At the HSE level, CaMn2Sb2 (P-3m1) shows a maximum local magnetic moment of 4.47 Bohr magnetons and a magnetization of 0.00 T. In experiments on it, the ordered moment is 3.4 μB (for Mn, neutron diffraction).
According to r²SCAN, LuF2 (Fm-3m) has a maximum local magnetic moment of 0.17 Bohr magnetons, a magnetization of 0.25 T, an absolute spin polarisation at the Fermi level of 5 % and a FM stabilisation energy against the most favourable competing order of 99 meV per magnetic atom.
According to r2SCAN+rVV10, beta-nickel pyrophosphate has a maximum local magnetic moment of 1.69 Bohr magnetons, a magnetization of 0.00 T and a FM stabilisation energy against the most favourable competing order of -8 meV per magnetic atom.
According to r2SCAN+rVV10, CsFe2TeSe2 (Cmcm) has a maximum local magnetic moment of 3.18 Bohr magnetons, a magnetization of 0.00 T and a FM stabilisation energy against the most favourable competing order of -432 meV per magnetic atom.
According to r2SCAN+U, SrFe2O4 (P2/c) has a maximum local magnetic moment of 4.01 Bohr magnetons, a magnetization of 0.00 T and a FM stabilisation energy against the most favourable competing order of -1 meV per magnetic atom.
According to r²SCAN, Co9S8 (Fm-3m) (remark: the magnetic order is undecided) has a maximum local magnetic moment of 0.23 Bohr magnetons, a magnetization of 0.00 T, an absolute spin polarisation at the Fermi level of 0.0 % and a FM stabilisation energy against the most favourable competing order of -0.2 meV per magnetic atom.
According to r2SCAN+rVV10, K2RuS2 (Immm) has a maximum local magnetic moment of 1.29 Bohr magnetons, a magnetization of 0.00 T and a FM stabilisation energy against the most favourable competing order of -104.8 meV per magnetic atom.
At the r2SCAN+U level, Li2Fe2(PO4)(P2O7) (P1) shows a maximum local magnetic moment of 4.01 Bohr magnetons, a magnetization of 0.00 T and a FM stabilisation energy against the most favourable competing order of -6 meV per magnetic atom.
According to GGA-PBE, Np4As2Te (I-42d) has a maximum local magnetic moment of 3.91 Bohr magnetons, a magnetization of 1.27 T, an absolute spin polarisation at the Fermi level of 70 % and a FM stabilisation energy against the most favourable competing order of 47 meV per magnetic atom.
At the r²SCAN level, Y2Fe3Si (P6_3/mmc) shows a maximum local magnetic moment of 2.56 Bohr magnetons, a magnetization of 0.00 T, an absolute spin polarisation at the Fermi level of 0.0 % and a FM stabilisation energy against the most favourable competing order of -90 meV per magnetic atom.
At the r2SCAN+U level, KNiCrF6 (F-43m) shows a maximum local magnetic moment of 2.44 Bohr magnetons, a magnetization of 0.48 T and a FM stabilisation energy against the most favourable competing order of 13 meV per magnetic atom.
According to r2SCAN+U, MnFe2O4 (Imma) has a maximum local magnetic moment of 4.24 Bohr magnetons and a magnetization of 2.21 T. In the lab, MnFe2O4 (spinel, Fd-3m) shows an ordered moment of 4.6 μB (powder, for Mn, 4.2 K, mean over tetrahedral A site, about 81% Mn, rest Fe, neutron diffraction) and a saturation magnetisation of 0.52 T.
At the r²SCAN level, EuRhPd (P4_122) shows a maximum local magnetic moment of 6.77 Bohr magnetons, a magnetization of 1.38 T, an absolute spin polarisation at the Fermi level of 64 % and a FM stabilisation energy against the most favourable competing order of 26 meV per magnetic atom.
According to r2SCAN+rVV10, MoBrCl2 (Cmc21) has a maximum local magnetic moment of 1.97 Bohr magnetons, a magnetization of 0.00 T and a FM stabilisation energy against the most favourable competing order of -66 meV per magnetic atom.
At the r2SCAN+rVV10 level, CrH(NH2)2 (C2/c) shows a maximum local magnetic moment of 2.10 Bohr magnetons, a magnetization of 0.00 T and a FM stabilisation energy against the most favourable competing order of -124 meV per magnetic atom.
At the GGA-PBE level, Ni2GeO4 (Fd-3m) shows a maximum local magnetic moment of 1.53 Bohr magnetons, a magnetization of 0.00 T and a FM stabilisation energy against the most favourable competing order of -17 meV per magnetic atom. When it is measured, the ordered moment is 2.2 μB (spinel, for Ni, neutron diffraction).
At the r2SCAN+U level, NaMnPO4 (R-3) shows a maximum local magnetic moment of 4.21 Bohr magnetons, a magnetization of 0.00 T and a FM stabilisation energy against the most favourable competing order of -79 meV per magnetic atom.
According to r²SCAN, Fe7Ir (Im-3m) has a maximum local magnetic moment of 2.92 Bohr magnetons, a magnetization of 2.38 T, an absolute spin polarisation at the Fermi level of 66 % and a FM stabilisation energy against the most favourable competing order of 177 meV per magnetic atom.
At the GGA-PBE level, Gd2PtAl6Si4 (R-3m) shows a maximum local magnetic moment of 6.93 Bohr magnetons, a magnetization of 0.00 T, an absolute spin polarisation at the Fermi level of 0.0 % and a FM stabilisation energy against the most favourable competing order of -1 meV per magnetic atom.
According to r2SCAN+U, NaLaNiRuO6 (Pc) (remark: the magnetic order is undecided) has a maximum local magnetic moment of 1.65 Bohr magnetons, a magnetization of 0.00 T, an absolute spin polarisation at the Fermi level of 100 % and a FM stabilisation energy against the most favourable competing order of -1 meV per magnetic atom.
At the r2SCAN+U+rVV10 level, Rb3MnBr5 (I4/mcm) (remark: the magnetic order is undecided) shows a maximum local magnetic moment of 4.39 Bohr magnetons, a magnetization of 0.00 T and a FM stabilisation energy against the most favourable competing order of 0.0 meV per magnetic atom.
At the r²SCAN level, Sc2Mn3Ir (P6_3/mmc) (remark: the magnetic order is undecided) shows a maximum local magnetic moment of 3.37 Bohr magnetons, a magnetization of 0.00 T, an absolute spin polarisation at the Fermi level of 0.0 % and a FM stabilisation energy against the most favourable competing order of -195 meV per magnetic atom.
At the GGA-PBEsol level, TlTcO3 (Fd-3m) shows a maximum local magnetic moment of 0.45 Bohr magnetons, a magnetization of 0.00 T, an absolute spin polarisation at the Fermi level of 0.0 % and a FM stabilisation energy against the most favourable competing order of -10 meV per magnetic atom.
At the r²SCAN level, GdCo4ZnSi3 (P4/mmm) shows a maximum local magnetic moment of 7.07 Bohr magnetons, a magnetization of 0.00 T, an absolute spin polarisation at the Fermi level of 0.0 % and a FM stabilisation energy against the most favourable competing order of -13 meV per magnetic atom.